Simulation summary

Q: What does WC give for Rb2Sb2Al2O7 (space group P-3m1)?
A: The calculated bandgap energy is 3.51 eV.

Task: estimate the rSCAN result for hexagonal LaCl3 (space group P6_3/m) (-4.5% isotropic strain within the (0001) plane).
Answer: calculated bandgap energy 4.67 eV
In experiments on unstrained LaCl3 (P63/m), the optical gap is 6.53 eV (10 K, luminescence excitation spectrum).

Task: estimate the HSE06@PBE result for cadmium zinc sulfide (CdZnS2) (space group P6_3mc).
Answer: calculated bandgap energy 2.43 eV

Q: What does HSEsol give for B2AsN (space group P-4m2)?
A: The calculated bandgap energy is 0.56 eV.

Q: What does PBE give for B2 AlRu (space group Pm-3m) (-3% isotropic strain within the (001) plane)?
A: The calculated bandgap energy is 0.00 eV.
In experiments on unstrained AlRu (Pm-3m), the band gap is 0 eV (metallic, no gap).

Q: What does r2SCAN give for Mg3Sb2 (space group P-3m1) (+1.5% biaxial strain in the (0001) plane)?
A: The calculated bandgap energy is 0.41 eV.
Experiment gives unstrained Mg3Sb2 (P-3m1) a band gap of 0.8 eV.

Q: What does PBEsol give for BiScAl2N4 (space group R-3m)?
A: The calculated bandgap energy is 0.00 eV.

Task: estimate the HSE06@PBE result for magnesium cadmium sulfide (MgCdS2) (space group P-4m2) (+3% isotropic strain within the (001) plane).
Answer: calculated bandgap energy 3.04 eV

Q: What does PBEsol give for Cu3Pt (space group Pm-3m)?
A: The calculated bandgap energy is 0.00 eV.
Measurements on it find a band gap of 0 eV (ordered L1_2, metallic, no gap).

Q: What does r2SCAN+D4 give for lithium indium selenide (LiInSe2) (space group R-3m)?
A: The calculated bandgap energy is 1.27 eV.
In experiments on LiInSe2 (orthorhombic, Pna21), the band gap is 2.86 eV (direct).

Task: estimate the PBE result for aluminum sulfide (Al3S2) (space group R32).
Answer: calculated bandgap energy 0.00 eV

Task: estimate the PBE0 result for GeS (space group R3m) (remark: doubtful: the step to a band edge, which was taken from another method's bands, may not hold here).
Answer: calculated bandgap energy 0.89 eV
As measured, GeS (orthorhombic, Pnma) has a band gap of 1.8 eV.

Task: estimate the HSE06 result for Al2InP2Sb (space group I-4m2).
Answer: calculated bandgap energy 1.58 eV

Task: estimate the r2SCAN result for antifluorite Na2S (space group Fm-3m).
Answer: calculated bandgap energy 3.06 eV

Task: estimate the GW (G₀W₀@PBEsol) result for B3 MgS.
Answer: calculated bandgap energy 5.07 eV

Task: estimate the GW (G₀W₀@PBE) result for zinc telluride (ZnTe) (at p = 2 GPa).
Answer: calculated bandgap energy 2.47 eV
When ZnTe (F-43m) at ambient pressure is measured, the band gap is 2.26 eV (bulk).

Q: What does PBE give for scandium indium nitride (ScInN2) (space group R3m) (+2.25% uniaxial deformation along [11-20], cell otherwise fixed)?
A: The calculated bandgap energy is 1.09 eV.

Task: estimate the PBEsol result for InAlN2 (space group P3m1) (+1.6% biaxial strain in the (0001) plane).
Answer: calculated bandgap energy 0.99 eV
Experimentally, Al0.5In0.5N (alloy, wurtzite, P63mc) has an optical gap of 2.56 eV (film, sputtered on sapphire, degenerate n-type 10^20-10^21 cm-3, Burstein-Moss shifted).

Q: What does HSE06@PBE give for HfSiC2 (space group R3m) (+1% equibiaxial strain in (0001), other strain components zero)?
A: The calculated bandgap energy is 2.08 eV.

Task: estimate the PBEsol result for lithium copper silicide (LiCu2Si) (space group Fm-3m).
Answer: calculated bandgap energy 0.00 eV

Q: What does r2SCAN give for Cu3SbTe4 (space group P-43m)?
A: The calculated bandgap energy is 0.00 eV.

Task: estimate the GW (G₀W₀@LDA) result for indium phosphide (InP) (+0.75% isotropic strain within the (001) plane).
Answer: calculated bandgap energy 1.15 eV
As measured, unstrained InP (cubic (-43m), F-43m) has a band gap of 1.35 eV.

Task: estimate the HSE06 result for cesium tin phosphide (CsSnP) (space group P4/nmm).
Answer: calculated bandgap energy 1.12 eV

Task: estimate the HSE06@PBE result for cesium iodide (CsI) (space group Fm-3m).
Answer: calculated bandgap energy 4.94 eV
When CsI (Pm-3m) is measured, the band gap is 6.2 eV.